Calculated properties

PET-OMat-S (machine-learned potential) gives CsNaGeAs2 (Ima2) a volume of 35.8 Å³/atom.
MEAM (force field) predicts that L11 NiCu has a volume of 11.3 Å³/atom.
PBE predicts that ordered Ba$_{0.5}$Ca$_{0.5}$Sb$_{2}$O$_{6}$ (P-31m) has a volume of 15.7 Å³/atom.
r2SCAN predicts that B$_{2}$NAs (P-4m2) (biaxial ε$_{∥}$ = +1%, (110) plane) has a volume of 9.7 Å³/atom.
PBE+D3(BJ) gives aluminum chloride (AlCl₃) (C2/m) a volume of 22.2 Å³/atom. Experiment gives AlCl3 (C2/m) a volume of 22.09 Å³/atom (diffraction).
r2SCAN gives ordered PbSn$_{4}$Se$_{2.5}$Te$_{2.5}$ (Cm) (biaxial ε$_{∥}$ = -0.8%, (001) plane) a volume of 30.8 Å³/atom.
PET-OMat-S (machine-learned potential) predicts that HfNb$_{3}$Si$_{4}$ (Pm) has a volume of 15.9 Å³/atom.
SevenNet-0 (machine-learned potential) gives Na3Li3Sb2 (P3m1) a volume of 25.1 Å³/atom.